| Crystal | Symmetry | System | measured | Theory | Remark | Result |
|---|---|---|---|---|---|---|
| IrCoPtAl | P4mm | (110) surface, 7.8 Å film | - | SCAN+rVV10 | - | magnetic moment 0.61 μB per atom |
| GaNi$_7$As$_2$ | I4/mmm, #139 | (100) slab, 5.4-Å-thick slab | - | LDA | doubtful: it includes the strain energy of another functional's geometry | surface energy 1.97 J/m² |
| ZnPd$_2$Pt$_9$ | P4/mmm, #123 | - | - | r2SCAN | - | density of states within about 0.4 eV of the Fermi level 1.146 states/eV per atom |
| AlZnIr$_2$ | - | (110)-oriented film, ~13 Å thick, outermost Ir replaced by Cu | - | HISS | - | calculated band gap 0.00 eV |
| BiRuAs | P2$_1$/c, #14 | - | - | HSE06 | - | density of states within about 0.4 eV of the Fermi level 0.486 states/eV per atom |
| In$_3$PAs$_2$ | Pm, #6 | point defect $\mathrm{Te_{P}}$ (site 1 of 2), 1/4 substitution | undoped In3PAs2 (alloy, F-43m): band gap 0.7 eV (0 K, transmission edge and photoluminescence) | r2SCAN+rVV10 | - | calculated widest gap near the Fermi level 0.218 eV; calculated gap between filled and empty levels 0.000 eV |
| FrAsH | C2/m, #12 | (010) slab, 11.5-Å-thick slab | - | HSE06 | - | calculated band gap 0.62 eV |
| BiTeSe$_4$ | P$\bar{1}$, #2 | - | - | LDA | - | density of states within about 0.2 eV of the Fermi level 0.557 states/eV per atom |
| monoclinic lanthanum orthotantalate | - | point defect $\mathrm{C_{O}}$ (site 4 of 4), 1/16 substitution | - | PBEsol | - | substitution energy 8.67 eV |
| Pt$_2$La$_3$Ge$_4$ | C2/m, #12 | (010) slab, 8.7-Å-thick slab | - | PBEsol | - | calculated band gap 0.00 eV |
| CuNi$_3$S$_8$ | R$\bar{3}$, #148 | point defect $\mathrm{V_{S}}^{×}$ (next to 1 Cu, 2 Ni and 1 S), 24-atom supercell, elemental reference states | - | MACE-MPA-0 (machine-learned potential) | - | formation energy 0.69 eV |
| TaSc$_2$C$_2$ | C2/c, #15 | - | - | r2SCAN | - | volume 14.6 Å³ per atom |
| Li$_2$PtF$_6$ (lithium hexafluoroplatinate(IV)) | P4$_2$/mnm, #136 | (100) slab, 9.3-Å-thick slab | - | HSE06 | doubtful: it includes the strain energy of another functional's geometry | surface energy 1.20 J/m² |
| MnCaF$_6$ | C2/m, #12 | (100) slab, 11.7-Å-thick slab | - | HSEsol | doubtful: it includes the strain energy of another functional's geometry | surface energy 0.32 J/m² |
| Sn$_4$Pt$_2$Rh | R$\bar{3}$m, #166 | (10$\bar{1}$1) slab, 3.6-Å-thick slab | - | mBEEF | doubtful: the k-mesh, or the interpolation on it, may be too coarse | density of states within about 0.2 eV of the Fermi level 0.561 states/eV per atom |
| Cu$_4$Pt$_5$Mo | P4/mmm, #123 | - | - | PBEsol | - | density of states within about 0.2 eV of the Fermi level 0.781 states/eV per atom; shear modulus (Hill average) 91.15 GPa; Young's modulus (Hill average) 242.3 GPa; elastic constant C11 392.3 GPa; elastic constant C12 141.0 GPa; elastic constant C13 199.9 GPa |
| Ga$_4$TeSe$_3$ | Pmn2$_1$, #31 | point defect $\mathrm{Ge_{Ga}}$ (site 3 of 4), 1/16 substitution | - | r2SCAN+D3(BJ) | doubtful | lattice constant b 16.48 Å |
| UCu2Ge2 | I4/mmm | - | saturation moment per atom 0.348 μB (single crystal, 2 K, SQUID magnetometry) | r2SCAN | - | magnetic moment 0.55 μB per atom |
| KGeH$_3$ (germylpotassium) | Pm, #6 | - | - | optB86b-vdW | - | calculated widest gap near the Fermi level 2.557 eV; calculated gap between filled and empty levels 2.557 eV |
| Ge₃SSeTe | Cm | - | - | PET-OMat-S (machine-learned potential) | - | bulk modulus 32 GPa |
| L12 Ir$_3$Ti | - | point defect $\mathrm{Pd_{Ir}}$, 1/24 substitution | - | AM05 | - | density of states within about 0.4 eV of the Fermi level 0.726 states/eV per atom |
| GeS$_2$ (germanium disulphide) | Fdd2, #43 | point defect $\mathrm{Se_{Ge}}$ (site 1 of 2), 1/12 substitution | - | r2SCAN-L | doubtful: it includes the strain energy of another functional's geometry | substitution energy 2.75 eV |
| Zr$_2$S | P6$_3$/mmc, #194 | point defect $\mathrm{Kr_{i}}^{×}$, 24 atoms per supercell | - | r2SCAN+SOC | - | density of states within about 0.4 eV of the Fermi level 0.542 states/eV per atom |
| AlOsO$_4$ | P2$_1$/c, #14 | - | - | r2SCAN | - | mean distance from Al to its 6 nearest neighbours 1.907 Å |